Simulation summary

TiO2 (titanium(IV) oxide) (space group P3_121), -2% biaxial strain in the (0001) plane; Buckingham (force field) (remark: doubtful); V/N: 21.2 A^3/atom [experiment: unstrained TiO2 (P42/mnm): volume = 10.41 Å³/atom (diffraction)]
Fe5Co4Pd (space group P4/mmm), +0.5% biaxial strain in the (001) plane; PET-OMat-S (machine-learned potential); E_strained − E_unstrained: 0.245 meV per atom; half-trace of the in-plane stress tensor (compression negative): 0.652 GPa
ZrW2 (space group Fd-3m); revPBE; density of states N(E) averaged over approximately E_F ± 0.2 eV: 0.466 states/eV per atom
MoTi2Al6 (space group C222); DFT (r2SCAN); calculated band gap: 0.00 eV
Mg2Br3I (space group P3m1); DFT (LDA); V/N: 26.8 A^3/atom
BiSbS3 (space group Immm), at 6 GPa; rev-vdW-DF2; V/N: 22.2 A^3/atom
orthorhombic PVO4 (space group Cmcm); WC (remark: not the ground state); magnetic moment per atom: 0.33 μ_B/atom
Zn4InScO7 (space group P63/mmc); SevenNet-l3i5 (machine-learned potential); heat of formation: -1.83 eV/atom
Ta2MoIn (space group Fm-3m); DFT-PBEsol; heat of formation: 0.23 eV/atom
As2O3 (space group P42/mcm); DFT (r2SCAN) (remark: doubtful); density of states N(E) averaged over approximately E_F ± 0.2 eV: 0.089 states/eV per atom
Pb3GeSn2 (space group P3m1), at 2 GPa; DFT-PBE; calculated band gap: 0.00 eV
delta′-Ti2N (space group I41/amd), -1% biaxial strain in the (100) plane; PET-OMat-S (machine-learned potential); E_strained − E_unstrained: 2.813 meV per atom; half-trace of the in-plane stress tensor (compression negative): -3.642 GPa
MoReS3Se (space group P-6m2); PBE+D3(BJ); calculated band gap: 0.00 eV
VTaCSi (space group R3m), at 10 GPa; PET-OMAD-S (machine-learned potential); V/N: 12.0 A^3/atom
TiSiC2 (space group R3m), +2% uniaxial strain along [0001], other dimensions held; PW91; calculated minimum direct band gap: 1.323 eV
Fe2Pt3Ni3 (space group P4mm), -0.75% biaxial strain in the (001) plane; DFT-PBEsol; density of states N(E) averaged over approximately E_F ± 0.2 eV: 0.910 states/eV per atom; spin polarisation near the Fermi level: -56.54 %; highest spin moment of any atom: 3.014 μB; E_strained − E_unstrained: 1.391 meV per atom; half-trace of the in-plane stress tensor (compression negative): -2.331 GPa
LaCeO3 (space group P3m1), +2.4% biaxial strain in the (0001) plane; DFT-PBEsol; magnetic moment per atom: 0.20 μ_B/atom
AuPdPtSn (space group F-43m); MACE-MPA-0 (machine-learned potential); frequency of the lowest Γ-point optical mode (negative values denote imaginary frequencies): 86.68 cm-1
Zr3N4 (trizirconium tetranitride) (space group I-43d); DFT (r2SCAN); direction-averaged hole mass m_h (harmonic mean): 1.263 m_0
IrPt2NiSi4 (space group Pm), -0.5% biaxial strain in the (010) plane; DFT-PBEsol; V/N: 13.9 A^3/atom
Ba2ZrTiO6 (space group Fm-3m), +1.5% biaxial strain in the (001) plane, other dimensions held; SCAN (remark: doubtful); direction-averaged hole mass m_h (harmonic mean): 1.278 m_0
Hg4Te3Se (space group P-43m); DFT-PBEsol; heat of formation: -0.15 eV/atom
baddeleyite (zirconium(IV) oxide); MACE-MPA-0 (machine-learned potential); V/N: 12.3 A^3/atom [experiment: volume = 11.73 Å³/atom (298 K, diffraction)]
Co3As4O14 (space group P-1); PBE+U; V/N: 12.7 A^3/atom
Pb5HgS3Te3 (space group P3m1); PET-MAD-S 1.6 (machine-learned potential); frequency of the lowest Γ-point optical mode (negative values denote imaginary frequencies): -29.85 cm-1
Pb4C3Ge (space group P-4m2), -1% biaxial strain in the (001) plane; DFT-PBEsol; density of states N(E) averaged over approximately E_F ± 0.2 eV: 0.178 states/eV per atom; half-trace of the in-plane stress tensor (compression negative): -0.944 GPa
A15 Nb3Sb, +1.6% biaxial strain in the (001) plane; DFT-PBEsol (remark: doubtful); density of states N(E) averaged over approximately E_F ± 0.2 eV: 0.484 states/eV per atom
Fe2Co3MnNi2 (space group Pmmm); DFT (r2SCAN); magnetic moment per atom: 1.93 μ_B/atom
YSc2AlN4 (space group C2/m), -2% biaxial strain in the (100) plane; DFT-PBE; lattice constant a: 10.71 Å; cell length b: 3.135 Å; cell length c: 5.479 Å; mass per unit volume: 4.787 g/cm3; average nearest-neighbor distance ⟨d_NN⟩: 2.185 Å; shortest Y–X distance (X in the first shell): 2.311 Å
InGa2Sb2As (space group P3m1), +1% biaxial strain in the (11-20) plane; DFT-PBEsol; relative change in the (11-20) interplanar spacing: -0.755 %
WTeO6 (space group R-3), +3% biaxial strain in the (0001) plane; HSE06@PBE; calculated band gap: 2.86 eV
Fe3Co8Pd (space group P2/m); DFT-PBEsol; shortest Pd–X distance (X in the first shell): 2.501 Å; distance from palladium to the furthest atom in its first coordination sphere: 2.556 Å